Calculated properties

When In2GaAsSb2 [I-4m2] is calculated with LDA, the formation enthalpy is -0.14 eV/atom.

When ScCo2Pb [Fm-3m] is calculated with HSE06 (remark: doubtful), the formation enthalpy is -0.29 eV/atom.

We ran SevenNet-0 (machine-learned potential) on Pb₃S₂Se₂Zn [No. 160] and found that its formation enthalpy is -0.49 eV/atom.

We ran PBEsol on D03 LaMg₃ and found that its formation enthalpy is -0.13 eV/atom. When it is measured, the formation enthalpy is -51.7 kJ/mol, or -0.134 eV/atom (DO3).

We ran LDA on NiSr [No. 194] (remark: doubtful: it includes the strain energy of another functional's geometry) and found that its formation enthalpy is 0.05 eV/atom.

We ran r²SCAN on RuZn2Ge [P63/mmc] and found that its formation enthalpy is -0.12 eV/atom.

When GeSc₂Te₄ [No. 12] is calculated with LDA (remark: doubtful: it includes the strain energy of another functional's geometry), the formation enthalpy is -0.88 eV/atom.

We ran r2SCAN+rVV10+SOC on 2H-molybdenum ditelluride [No. 194] and found that its formation enthalpy is -0.30 eV/atom. In the lab, MoTe2 (P21/m) shows a formation enthalpy of -84 kJ/mol (powder, 298.15 K, quoted from O'Hare and Hope).

When Cl₆Na₂RbRh [No. 146] is calculated with PBEsol, the formation enthalpy is -1.40 eV/atom.

When As₂Te₅ [No. 12] is calculated with LDA, the formation enthalpy is 0.06 eV/atom.

We ran rVV10 on Ge4SSeTe2 [Pm] and found that its formation enthalpy is -0.18 eV/atom.

When BaCa₃LaSr [No. 139] is calculated with AM05 (remark: doubtful: it includes the strain energy of another functional's geometry), the formation enthalpy is 0.10 eV/atom.